{"compound": "WS2", "space_group": "P31m", "method": "PBE", "volume [Å³/atom]": 21.5, "experiment": "WS2 (R3m): volume = 17.74 Å³/atom (diffraction)"}
{"compound": "Ni2Ru(CN)6", "space_group": "P-31m", "method": "r²SCAN", "volume [Å³/atom]": 12.9}
{"compound": "VNi3B5", "space_group": "Cmcm", "method": "r²SCAN", "volume [Å³/atom]": 7.9}
{"compound": "Li4Rh9Zn3Ga2", "space_group": "P-3m1", "method": "r²SCAN", "volume [Å³/atom]": 12.9}
{"compound": "FrLiMgI4", "space_group": "I222", "method": "r²SCAN", "volume [Å³/atom]": 47.2}
{"compound": "DyAgSe2", "space_group": "P212121", "method": "r²SCAN", "volume [Å³/atom]": 24.8}
{"compound": "Pb2TiTcO6", "space_group": "Amm2", "method": "r²SCAN+U", "volume [Å³/atom]": 12.6}
{"compound": "cubic perovskite BaZrO3", "method": "PBEsol", "volume [Å³/atom]": 14.6, "experiment": "volume = 14.73 Å³/atom (diffraction)"}